DFT results

| formula | symmetry | theory | result | measured |
|---|---|---|---|---|
| Cu3P | P6322 | vdW-DF-C09 | volume per atom 13.7 Å^3/atom | Cu3P (P63cm): volume 12.61 Å³/atom (diffraction) |
| YZr2N3 | I4/mmm | PBEsol | volume per atom 12.5 Å^3/atom | - |
| PtCd | P4/nmm | r2SCAN | average DOS within approximately ±0.2 eV of the Fermi level 0.446 states/eV per atom; orientationally averaged unscreened plasma frequency 6.329 eV; Drude plasma frequency for light polarized in the basal plane 6.682 eV; unscreened plasma frequency along c 5.555 eV; orientation-averaged ρλ product 9.994 10⁻¹⁶ Ω m²; ρ_0λ within the basal plane 8.533 10⁻¹⁶ Ω m² | - |
| Cs2SbO3F | I4mm | r2SCAN | ΔH_f -1.93 eV atom⁻¹ | - |